Calculated properties

PET-OMat-S (machine-learned potential) run on Al5P2As2N (R3m) finished: shear modulus (Hill average) = 31.46 GPa, Young's modulus (Hill average) = 83.66 GPa, elastic constant C11 = 115.8 GPa, elastic constant C12 = 74.64 GPa, elastic constant C13 = 44.49 GPa, elastic constant C33 = 181.5 GPa
PET-OMAD-S (machine-learned potential) run on In2GaBSb4 (Pmm2) finished: energy of formation = 0.14 eV per atom
RS-DDH run on MoTe2 (molybdenum telluride) (P-6m2), +2% biaxial strain in the (0001) plane finished: computed smallest direct gap = 1.240 eV [experiment: MoTe2 (P63/mmc): smallest direct gap 1.06 eV (roughly, as the A exciton's energy, at an unstated temperature, by spectroscopic ellipsometry, on exfoliated multilayer flakes)]
vdW-DF-C09 run on TaCuZn2 (P4/mmm) finished: density of states within about 0.2 eV of the Fermi level = 0.364 states/eV per atom, mean Fermi velocity = 6.876 10⁵ m/s
r2SCAN run on Ge4S2SeTe (Cm), at 0.5 GPa finished: lowest optical phonon at the zone centre (negative if imaginary) = 57.34 cm⁻¹
HISS run on MgHfFe4 (F-43m) finished: net moment = 1.72 μB per atom
LDA run on In3Li (Pm-3m), on the lattice of In3Ga (remark: doubtful: the k-mesh, or the interpolation on it, may be too coarse) finished: density of states within about 0.2 eV of the Fermi level = 0.468 states/eV per atom, mean Fermi velocity = 10.22 10⁵ m/s
PET-MAD-S 1.6 (machine-learned potential) run on Ti-Ir-Rh-Sn compound Ti2IrRh3Sn2 (C222) finished: bulk modulus = 182 GPa
r2SCAN+rVV10 run on Pt3SSe2Te3 (P3m1) (remark: doubtful) finished: density of states within about 0.2 eV of the Fermi level = 0.265 states/eV per atom
PBEsol run on InAl3Ga2N6 (indium aluminum gallium nitride) (Cm), -3% biaxial strain in the (001) plane (remark: without LO-TO splitting) finished: top optical phonon = 786 cm⁻¹
LDA+U run on NiSnF6 (nickel tin fluoride) (R-3), at 2.5 GPa finished: largest spin moment on one atom = 1.837 μB
r2SCAN run on Mg2CdZnO4 (magnesium cadmium zinc oxide) (I-42m), +2.4% biaxial strain in the (001) plane finished: volume = 12.9 Å³ per atom
HSE06 run on LaTlSe2 (lanthanum thallium selenide) (R-3m) finished: lowest optical phonon at the zone centre (negative if imaginary) = 38.87 cm⁻¹
HSE06 run on Na2CdSnS4 (sodium cadmium tin sulfide) (I-4) finished: computed band gap = 3.05 eV
r2SCAN run on CsBeP (cesium beryllium phosphide) (P4/nmm) (remark: without LO-TO splitting) finished: top optical phonon = 554 cm⁻¹
HISS run on ordered Si0.5Ge0.25Sn0.25 (Pmm2) finished: volume = 23.6 Å³ per atom
MACE-MPA-0 (machine-learned potential) run on Be4Te3O (P-43m) finished: bulk modulus = 89 GPa
r2SCAN run on Na2MgZrSe4 (sodium magnesium zirconium selenide) (P2/m), +1% biaxial strain in the (010) plane finished: longest distance from Se to its first shell of neighbours = 3.062 Å, strain normal to the (010) plane = -0.477 %
r2SCAN+SOC run on Nb-Mo-Sn compound Nb6MoSn (Pm-3) (remark: doubtful) finished: density of states within about 0.2 eV of the Fermi level = 0.610 states/eV per atom
r2SCAN run on Mg3ZnY2Si4 (Fmmm) finished: mean distance from Zn to its 8 nearest neighbours = 2.784 Å
r2SCAN run on MgZn3Se3Te (Cm) finished: energy of formation = -0.89 eV per atom
PBEsol run on MgCd3SeTe3 (C2), on the lattice of MgMn3SeTe3 finished: highest zone-centre vibration of the computed cell = 328.9 cm⁻¹
MACE-MPA-0 (machine-learned potential) run on Pb5S2Se2Te (R3m), +2% uniaxial strain along [0001] finished: volume = 30.2 Å³ per atom
HSE06 run on LuCuSi (lutetium copper silicide) (P63mc), +3% biaxial strain in the (0001) plane, other dimensions held (remark: without LO-TO splitting) finished: top optical phonon = 278 cm⁻¹
r2SCAN run on Si7C5 (P31m) finished: bulk modulus = 189 GPa
r2SCAN run on GeHfO3 (R3m) finished: energy of formation = -2.65 eV per atom
r2SCAN run on Mg2Zn2SeTe3 (P-4m2), on the lattice of Cd2Zn2SeTe3 finished: lowest optical phonon at the zone centre (negative if imaginary) = 45.42 cm⁻¹
PBEsol run on Ta-W-Ni-Cu compound TaWNiCu (Pmmm) finished: computed band gap = 0.00 eV
r2SCAN run on Cs2NbO3F (I4mm), on the lattice of Rb2NbO3F finished: computed band gap = 2.10 eV
PET-OMAD-S (machine-learned potential) run on In2Al2AsBi3 (P-4m2) finished: bulk modulus = 43 GPa
r2SCANh run on CsRbK2O4 (C2) (remark: doubtful: it includes the strain energy of another functional's geometry) finished: energy of mixing from CsKO2 and RbKO2 in the C2/c structure = 2.245 meV/atom
optPBE-vdW run on Al2TeSe (P-6m2) finished: elastic constant C13 = 7.49 GPa, elastic constant C33 = 24.94 GPa, elastic constant C44 = 6.43 GPa, Poisson's ratio (Hill average) = 0.248